gamma-GaSe in R3m, isolated sheet, 2 monolayers | DFT-r2SCAN | ionization energy 5.8 eV; vs lab value: GaSe (P-6m2): ionisation energy 5.4 eV (ultraviolet photoemission in ultrahigh vacuum)
Sb₂Te₃ in R-3m, isolated sheet, 3 monolayers | r²SCAN+rVV10 | ionization energy 4.6 eV
In4Se3S in Cm, sheet, 2 layers | HSE06@PBE (remark: doubtful) | ionization energy 6.0 eV
t-HfO₂ (100), film thickness 5.3 Å | DFT-PBEsol | ionization energy 4.7 eV
CsRbAu2Se2, (010) film, about 11 Å thick (on the ordered crystal's own axes), with K for the outermost Rb | HSE06@PBE | ionization energy 4.7 eV
ordered W₀.₅Mo₀.₅Se₂ in Pmma, isolated sheet, 3 monolayers | PBE+D3(BJ) | ionization energy 4.9 eV
Zn₂AsBr (11-20) in R3m, film thickness 4.1 Å | DFT (LDA) | ionization energy 5.9 eV
ordered Hf₀.₅Ti₀.₅O₂ (001) in P2₁, film thickness 5.0 Å | DFT-PBE | ionization energy 4.7 eV
SnZnSe2 in R3m, sheet, 1 layer | PBE+D3(BJ) (remark: doubtful) | ionization energy 6.1 eV
ordered GaTe₀.₅Se₀.₅ in P-3m1, isolated sheet, 2 monolayers | HSE06@PBE | ionization energy 5.3 eV
ZrSn₂PtSe₈ in P2/m, isolated sheet, 2 monolayers | DFT (LDA) | ionization energy 5.9 eV
Ge₂Bi₃SbTe₈ in Pm, isolated sheet, 2 monolayers | HSE06@PBE (remark: doubtful) | ionization energy 4.9 eV